an optimally tuned hybrid with spin-orbit coupling predicts that La₁₇Bi₆ScO₃₆ in P1 has a calculated band gap of 4.13 eV.
r2SCAN+U+rVV10 predicts that Ni₂Mn₃O₈ (012) in Pmn2₁ (remark: may be polar) has a surface energy γ of 1.63 J/m².
HSE06 hybrid DFT gives ordered Mg₀.₇₅Cd₀.₂₅O in Pmn2₁ a net magnetic moment μ of 0.00 μB per atom.
HSE06 hybrid DFT gives NaInTe₂ in I4/mcm a calculated smallest direct gap of 1.53 eV and a calculated SOC-corrected band gap of 1.23 eV.
HSE06, as a correction to r2SCAN gives barium borophosphate (101̄0) in P3₂21 an EA (HSE06) of 0.50 eV and a HSE06 E_vac − E_VBM at the most stable surface of 8.02 eV.
r2SCAN+rVV10 predicts that SrAl₂Te₄ (110) in I422 has a surface energy γ of 0.44 J/m².
r2SCAN+rVV10 predicts that LuRhGe in Pnma has a density of 11.03 g/cc, an energy relative to competing phases of -40 meV per atom, a cohesive energy per atom of 5.88 eV atom⁻¹ and a DOS(EF) of 0.34 per eV per atom.
HSE06+D3 gives SrPb3S4 in R-3m a calculated band gap of 1.33 eV.
r2SCAN meta-GGA gives LiBa₂Fe₂N₃ in C2/c a net magnetic moment μ of 0.00 μB per atom.
r2SCAN meta-GGA gives the (10-17) surface of Ta4Nb3 in R-3m a surface energy γ of 2.41 J/m².
the study of adsorption in HSE06 (starting from r2SCAN+rVV10's structures) predicts that NaPrTe₂ (100) in Fd3̄m has an adsorption energy E_ads of CO calculated with the HSE06 hybrid functional of -0.37 eV.
a fit to the RPA's screening (on r2SCAN's bands) predicts that RbSbSe₂ in P1̄ has a range-separation parameter of the model dielectric function of 1.14 Å⁻¹.
r2SCAN+rVV10 predicts that cadmium telluride in P6₄22 has a G-modulus of 18 GPa and an elastic modulus (E) of 49 GPa. When CdTe (F-43m) is measured, the shear modulus is 14.2 GPa and the Young's modulus is 36.5 GPa (polycrystal, 298 K, hot-pressed Irtran).
r2SCAN, against HSE06's band edges predicts that silicon-site niobium in HP3-silicon disulfide has a donor ionisation energy (EC − ED) of 2.53 eV, an acceptor level above the VBM of 3.02 eV and an energy separation between the deepest defect level and the nearest band edge of 1.68 eV.
r2SCAN meta-GGA gives Pr₂₄Mg₇Mo in P4/mmm (remark: 4f moments left out) a max. atomic moment of 2.13 μB, a saturation magnetisation μ_0M_s of 0.00 T, an unsigned degree of spin polarisation at EF of 0.00 % and a FM stabilisation energy against the most favourable competing order of -36 meV per magnetic atom.
HSE06 hybrid DFT predicts that zinc pyroarsenate in C2/m has an atomic volume of 12.0 Å³/atom. Measurements on Zn2As2O7 (C2/c) find a volume of 12.13 Å³/atom (240 K, diffraction).
r2SCAN meta-GGA predicts that the (102) surface of Ta4GeB in P4/mcc (remark: on (102), with the saddle 0.89 eV below the gas) has a r2SCAN activation energy for H₂O dissociation from the gas phase of 0.00 eV.
r2SCAN+rVV10 predicts that Ta₂PdS₆ in C2/m has a lowest formation energy of an AB + BA antisite defect pair of 3.03 eV.
r2SCAN meta-GGA gives the (110) surface of A15 Zr3Sn in Pm-3n a surface energy γ of 1.66 J/m².
HSE06 hybrid DFT gives ordered ZnSnSb₁.₅P₀.₅ in C2 a net magnetic moment μ of 0.00 μB per atom.
r2SCAN meta-GGA predicts that TiSb in P213 has an atomic volume of 19.6 Å³/atom. As measured, TiSb (P63/mmc) has a volume of 22.91 Å³/atom (diffraction).
r2SCAN meta-GGA predicts that BaSr₂O₃ in P3̄m1 has a formation energy from the elements of -2.89 eV atom⁻¹.
r2SCAN meta-GGA gives CdGaON (010) in Pca2₁ an ionization potential of 5.02 eV.
the study of adsorption in HSE06+D4 (starting from r2SCAN's structures) predicts that RuIr₂Si₂ (0001) in P3̄m1 has an adsorption energy ΔE_H calculated with HSE06+D4 of -0.52 eV.
r2SCAN+U predicts that Ca₇Ni₁₂VO₃₂ in P1 has a G-modulus of 55 GPa and an elastic modulus (E) of 145 GPa.
HSE06 hybrid DFT gives Li₂₄Nb₇AsO₃₂ in R3m a formation energy from the elements of -2.42 eV atom⁻¹.
r2SCAN+rVV10 gives La₄IrTe₃ in Cmmm an atomic volume of 32.5 Å³/atom.
r2SCAN meta-GGA gives Ti₈W₂Ir in C2/m a G-modulus of 61 GPa and an elastic modulus (E) of 163 GPa.
r2SCAN meta-GGA gives MgZrAg (001) in P4/nmm (remark: on (001), next to Mg) a final-state energy for H₂O dissociation onto adjacent sites (r2SCAN) of -1.90 eV.
r2SCAN meta-GGA gives tetragonal cesium pertechnetate a density of 3.83 g/cc, an energy relative to competing phases of 5 meV per atom and a cohesive energy per atom of 4.89 eV atom⁻¹.
r2SCAN meta-GGA predicts that MAX-phase V₂GaC has an atomic volume of 11.8 Å³/atom.
r2SCANh predicts that BiAl₂Se₄ in P4/nnc has an atomic volume of 27.8 Å³/atom.